Simulation summary

At the PBEsol level, AsBaPt2Sb (100) (P21/m) (film 9.4 angstroms in thickness) shows a calculated E_g of 0.00 eV.
At the revTPSS level, Cs2CaCl2I2 (I4/mmm) shows a calculated E_g of 4.73 eV.
At the HSE06 level, the (100) surface of Na4InBr5 (I4/m) (14.4 Å film) shows a calculated E_g of 2.87 eV.
According to HSE06, the (010) surface of GeSiC (Cm) (9.9 Å film) (remark: doubtful) has a calculated E_g of 0.34 eV.
At the HSE06 level, CoFe2Ni3 (11-20) (P-3m1) (film 4.9 angstroms in thickness) shows a calculated E_g of 0.00 eV.
At the HSEsol level, Ni2Pd2Zn3 (R-3m) shows a calculated E_g of 0.00 eV.
Experimentally, SiTe (amorphous) has an optical gap of 1.24 eV (mobility edge to mobility edge transition, pump-probe reflectivity). At the MS2 level, silicon monotelluride (Cmc21) shows a calculated E_g of 0.77 eV.
At the HISS level, AuInPd4 (100) (C2/m) (film 16.8 angstroms in thickness) shows a calculated E_g of 0.00 eV.
According to HISS, K2PbSSe (010) (P21/m) (film 8.6 angstroms in thickness) has a calculated E_g of 2.84 eV.
At the HSE06 level, Sr2Ag6Sn (P-3m1) shows a calculated E_g of 0.00 eV.
At the HSE06 level, the (010) surface of CeCoC2 (Cc) (5.2 Å film) shows a calculated E_g of 0.66 eV.
According to vdW-DF, BaInMgSr (110) (F-43m) (film 5.8 angstroms in thickness) has a calculated E_g of 0.00 eV.
At the PBEsol+SOC level, the (110) surface of MnFe4Ni5 (P4/m) (3.9 Å film) shows a calculated E_g of 0.00 eV.
According to MGGAC, a (100)-cut slab of Au5Ni (film thickness ca. 13 Å, Miller indices {100} in the underlying tetragonal lattice, Ag substitution at the outermost Au positions) has a calculated E_g of 0.00 eV.
Experimentally, CuAl0.5Ga0.5O2 (alloy, R-3m) has a band gap of 2.84 eV (optical absorption). At the HSE06 level, Cu2AlGaO4 (P2/m) shows a calculated E_g of 2.98 eV.
At the HSE06 level, the (001) surface of Ru2CuAl3 (Pmma) (12.6 Å film) shows a calculated E_g of 0.00 eV.
At the HSE06 level, ZrMn3In6 (Pm) shows a calculated E_g of 0.00 eV.
According to HSE12, CoLaP2Pd (110) (P4/nmm) (film 6.2 angstroms in thickness) has a calculated E_g of 0.00 eV.
According to PBEsol, LaO4Sc (Cm) has a calculated E_g of 3.25 eV.
At the GAM level, the (110) surface of FeCo2Al3 (P4/mmm) (4.0 Å film) shows a calculated E_g of 0.00 eV.
According to HSE03, TaRuCu3Pt (R3m) has a calculated E_g of 0.00 eV.
At the HSE06 level, ordered AlP0.2Sb0.8 (R3m) shows a calculated E_g of 0.94 eV.
At the HISS+SOC level, Nb2Pd (100) (Fmmm) (film 9.0 angstroms in thickness) shows a calculated E_g of 0.00 eV.
According to vdW-DF, strontium scandate (Cmcm) has a calculated E_g of 2.86 eV.
At the HSE06 level, AlNaS3SeZn2 (Cm) shows a calculated E_g of 3.26 eV.
According to DD-RSH-CAM, Ag3CsRb2Sb2 (R-3m) has a calculated E_g of 2.01 eV.
At the HSE06 level, a (11-20)-cut slab of AsC2GeZr4 (≈8 Å thick, Zr → Hf substitution at the outermost Zr sites) shows a calculated E_g of 0.00 eV.
According to r2SCAN, NTiZr (100) (Pmmn) (film 9.5 angstroms in thickness) has a calculated E_g of 0.00 eV.
Measurements on MoSSe (P3m1) find an optical gap of 1.78 eV (film, 1 layer, 0 K, photoluminescence of the neutral exciton). At the HISS level, an isolated sheet of MoSSe (R3m) (1L) shows a calculated E_g of 2.20 eV.
At the PBEsol level, AlMn2Ta (Fm-3m) shows a calculated E_g of 0.00 eV.
At the HSE06 level, HfPd5Sc4 (110) (P4/mmm) (film 9.2 angstroms in thickness) shows a calculated E_g of 0.00 eV.
According to MS1, IN3Rb2 (100) (P4/mbm) (film 12.4 angstroms in thickness) has a calculated E_g of 4.36 eV.